Relaxed structures from a DFT study of H on N's site in Si2CN4 (Aea2)

They can include metastable forms and reference structures, such as a clean host or a free molecule. Learned potentials proposed many of the starting structures, and made any amorphous part.

A periodic cell (C12HN47Si24, charge -4), relaxed in HSE06:
84
Lattice="10.9346 0 0 5.4673 -6.963 -7.2743 5.4673 6.963 -7.2743" pbc="T T T"
C 16.406 -0.007 -14.3
N 13.954 -1.216 -11.855
C 19.135 0.017 -11.883
N 19.006 1.207 -11.928
N 19.244 -1.178 -11.777
C 13.621 -0.06 -11.832
N 13.307 1.094 -11.721
Si 7.754 -4.382 -9.683
Si 10.377 -2.801 -9.66
Si 16.916 2.71 -9.671
Si 11.418 2.885 -9.694
Si 14.222 4.11 -9.725
Si 13.155 -4.13 -9.647
Si 15.948 -3.003 -9.584
Si 8.597 4.255 -9.584
C 16.46 -0.153 -9.477
N 16.524 1.05 -9.512
N 16.399 -1.35 -9.416
N 10.715 -1.149 -9.406
C 10.92 0.034 -9.438
N 11.126 1.216 -9.417
N 17.111 -4.076 -9.014
N 8.868 -3.195 -8.962
N 15.694 3.682 -8.96
N 11.632 -3.75 -8.919
N 14.376 -3.193 -8.89
N 7.508 2.989 -8.917
N 12.941 3.271 -8.938
N 10.192 3.778 -8.902
Si 6.367 -5.187 -7.59
N 13.411 -1.062 -7.376
Si 8.642 -3 -7.269
Si 13.223 2.955 -7.26
Si 16.056 4.397 -7.337
N 5.726 5.876 -7.308
Si 11.485 -4.137 -7.246
Si 14.174 -2.637 -7.229
C 13.521 0.122 -7.213
Si 7.647 2.711 -7.231
Si 10.385 4.128 -7.249
N 11.213 -5.801 -7.01
C 8.108 -0.157 -6.96
N 13.619 1.314 -7.031
N 10.702 5.78 -6.969
N 8.23 -1.354 -6.929
N 7.993 1.045 -6.936
H 5.13 -5.023 -6.773
N 7.535 -4.101 -6.572
N 12.964 -3.688 -6.482
N 10.212 -3.239 -6.523
N 6.151 3.14 -6.499
N 11.68 3.24 -6.493
N 8.914 3.656 -6.467
N 14.441 3.963 -6.548
N 15.576 -2.563 -6.405
Si 7.552 -4.226 -4.879
Si 13.157 -4.091 -4.814
Si 10.366 -2.9 -4.846
Si 4.846 -2.657 -4.789
Si 6 2.845 -4.827
Si 11.54 2.777 -4.828
Si 8.785 4.087 -4.803
Si 14.233 4.173 -4.849
C 10.954 -0.069 -4.665
N 11.17 1.111 -4.702
N 10.717 -1.247 -4.62
N 5.61 1.24 -4.481
C 5.45 0.055 -4.333
N 11.596 -3.854 -4.084
N 6.085 -3.739 -4.102
N 8.837 -3.273 -4.128
N 5.318 -1.117 -4.133
N 13.081 3.084 -4.125
N 7.522 3.19 -4.051
N 4.813 3.853 -4.075
N 3.372 -3.148 -3.988
N 10.283 3.68 -4.039
N 8.457 -1.179 -2.283
C 8.248 -0.002 -2.231
N 8.025 1.178 -2.157
N 2.68 -1.209 -2.015
N 2.681 1.14 -1.741
C 2.125 -0.122 -1.467
C 1.044 -0.049 -0.565

A periodic cell (C12HN47Si24, charge -4), relaxed in DD-RSH-CAM with forces of up to 0.12 eV/Å left:
84
Lattice="10.9346 0 0 5.4673 -6.963 -7.2743 5.4673 6.963 -7.2743" pbc="T T T"
C 16.399 -0.006 -14.319
N 13.955 -1.208 -11.866
C 13.622 -0.06 -11.852
C 19.139 0.02 -11.896
N 18.977 1.199 -11.93
N 19.283 -1.165 -11.808
N 13.309 1.088 -11.756
Si 7.746 -4.359 -9.677
Si 10.385 -2.802 -9.656
Si 16.913 2.716 -9.663
Si 11.418 2.882 -9.686
Si 14.217 4.111 -9.715
Si 13.154 -4.137 -9.64
Si 15.936 -2.994 -9.578
Si 8.594 4.257 -9.568
C 16.449 -0.143 -9.486
C 10.93 0.031 -9.458
N 16.548 1.05 -9.523
N 16.352 -1.33 -9.428
N 10.714 -1.143 -9.434
N 11.145 1.204 -9.438
N 17.12 -4.039 -9.006
N 8.886 -3.204 -8.95
N 11.638 -3.743 -8.905
N 14.375 -3.214 -8.873
N 7.489 3.019 -8.896
N 12.933 3.281 -8.924
N 15.682 3.666 -8.949
N 10.186 3.76 -8.888
Si 6.406 -5.196 -7.619
N 13.447 -1.065 -7.366
Si 8.657 -2.993 -7.263
Si 13.213 2.949 -7.253
Si 16.06 4.374 -7.334
N 5.741 5.838 -7.333
Si 11.48 -4.14 -7.236
Si 14.166 -2.655 -7.216
C 13.517 0.114 -7.215
Si 7.647 2.714 -7.222
Si 10.383 4.13 -7.243
N 11.206 -5.807 -7.033
N 8.268 -1.334 -6.955
C 8.126 -0.148 -6.981
N 7.991 1.044 -6.959
N 13.57 1.303 -7.049
N 10.696 5.789 -6.992
H 5.184 -5.016 -6.783
N 7.553 -4.087 -6.568
N 12.949 -3.688 -6.465
N 10.213 -3.245 -6.507
N 6.162 3.138 -6.48
N 11.679 3.256 -6.478
N 8.917 3.654 -6.454
N 14.445 3.933 -6.536
N 15.543 -2.609 -6.375
Si 7.557 -4.222 -4.879
Si 13.155 -4.092 -4.801
Si 10.368 -2.889 -4.835
Si 4.836 -2.67 -4.774
Si 6.002 2.84 -4.816
Si 11.533 2.784 -4.818
Si 8.778 4.093 -4.794
Si 14.236 4.172 -4.848
C 10.954 -0.06 -4.671
N 11.184 1.111 -4.701
N 10.705 -1.228 -4.639
N 5.643 1.229 -4.489
C 5.453 0.054 -4.353
N 5.294 -1.108 -4.17
N 11.602 -3.829 -4.067
N 6.096 -3.728 -4.087
N 8.845 -3.278 -4.115
N 13.069 3.11 -4.111
N 4.803 3.827 -4.063
N 3.374 -3.166 -3.962
N 7.515 3.204 -4.037
N 10.27 3.675 -4.029
N 8.461 -1.175 -2.288
C 8.243 -0.006 -2.243
N 8.009 1.166 -2.181
N 2.706 -1.199 -2.007
N 2.625 1.157 -1.728
C 2.116 -0.129 -1.473
C 1.033 -0.07 -0.584
